Computed values

1. Y2AuPd3 (#99), +1.5% uniaxial strain parallel to [100]: r2SCAN+SOC (remark: doubtful) average DOS within approximately ±0.2 eV of the Fermi level 0.402 states/eV per atom
2. Fe3Si2 (#166), (0001) biaxial strain, ε = -0.75%: DFT-r2SCAN (remark: doubtful) volume 13 A^3/atom
3. CsKAs3 (#69): TPSS (remark: doubtful: it includes the strain energy of another functional's geometry) ΔHf -0.5 eV per atom
4. Sb4S2Se3Te (#6): r2SCAN+D3(BJ) electron effective mass 0.22 m_0
5. SrTiSb2O8 (#15): DFT-PBEsol volume 15 A^3/atom
6. CoNi3TaGe (P3m1): MACE-MPA-0 (machine-learned potential) stiffness matrix element C44 43.24 GPa, isotropic Poisson ratio (VRH) 0.372, polycrystalline longitudinal sound velocity 5.205 km s⁻¹, transverse sound velocity vt of the polycrystalline aggregate 2.348 km s⁻¹, elastic-constant Debye temperature TD 340.7 K
7. Mg2AsN3 (Cmc21): MACE-MPA-0 (machine-learned potential) volume 12 A^3/atom
8. Ti6Cr5Al (#71): SevenNet-0 (machine-learned potential) (remark: without LO-TO splitting) ω_max(Γ) 318 cm-1
9. AgAlS2 (#166): PET-OMat-S (machine-learned potential) volume 20 A^3/atom [observed: AgAlS2 (P3m1): volume 18.14 Å³/atom (diffraction)]
10. Nb3Cu (Pm-3n), on the lattice of Nb3Au: PET-OMat-S (machine-learned potential) polycrystalline shear modulus in the Voigt-Reuss-Hill approximation 48.52 GPa, Hill-averaged Young's modulus 129.1 GPa, stiffness matrix element C11 239.6 GPa, stiffness matrix element C12 71.09 GPa, stiffness matrix element C44 32.95 GPa, isotropic Poisson ratio (VRH) 0.331
11. SrCoHgGa2 (#123): MACE-MPA-0 (machine-learned potential) ΔHf -0.3 eV per atom
12. AgCu2AsSe4 (P-42m): DFT-PBEsol (remark: doubtful) transverse sound velocity vt of the polycrystalline aggregate 1.532 km s⁻¹
13. Hf3Sn2 (#127): DFT-HSE06 volume 22 A^3/atom
14. TiCo2Ge (#123): PBEsol+DMFT largest persistent d-electron local moment in the paramagnet 0.263 μ_B, instantaneous d-shell moment (maximum over sites) 1.595 μ_B, m*/m_band 1.420
15. MgCu2-type ScNi2, under uniaxial strain of +2% in the [001] direction, other dimensions fixed: DFT-HSE06 calculated band-gap energy 0.0 eV
16. Cs2Au2SeS5 (C2): OFR2 electron effective mass 0.56 m_0
17. Ni5Cu7 (P3m1), +2.4% biaxial strain in the (0001) plane: DFT-r2SCAN (remark: doubtful: the run may have ended in a false, metastable or unconverged electronic or spin state) magnetization M 0.2 μ_B/atom
18. ScCu4Sn (#216): DFT (LDA) calculated band-gap energy 0.0 eV
19. cubic perovskite BaNbO3, (111) biaxial strain, ε = -0.5%: PET-MAD-S 1.6 (machine-learned potential) strain energy per atom 0.661 meV/atom, average of the two in-plane principal stresses (tension taken as positive) -1.526 GPa
20. Sr2Al2Se5 (Ima2): PET-OMAD-S (machine-learned potential) polycrystalline shear modulus in the Voigt-Reuss-Hill approximation 18.43 GPa, Hill-averaged Young's modulus 49.09 GPa, isotropic Poisson ratio (VRH) 0.332, polycrystalline longitudinal sound velocity 4.055 km s⁻¹, transverse sound velocity vt of the polycrystalline aggregate 2.035 km s⁻¹, elastic-constant Debye temperature TD 229.7 K
21. Cu3AuSn6 (#166), -2% uniaxial strain parallel to [0001]: DFT-PBEsol average DOS within approximately ±0.2 eV of the Fermi level 0.401 states/eV per atom, strain energy per atom 2.049 meV/atom, uniaxial stress (tension positive) -1.582 GPa
22. Sc3Ru2Zn4 (#12): DFT-PBEsol ΔHf -0.3 eV per atom
23. TiFe2Si (#225): DFT-PBEsol polycrystalline shear modulus in the Voigt-Reuss-Hill approximation 157.4 GPa, Hill-averaged Young's modulus 390.6 GPa, stiffness matrix element C11 473.0 GPa, stiffness matrix element C12 140.0 GPa, stiffness matrix element C44 151.7 GPa
24. Ag2SnGeSi2P6 (P1), P1 order with 57% unlike pairs: PET-MAD-S 1.6 (machine-learned potential) volume 21 A^3/atom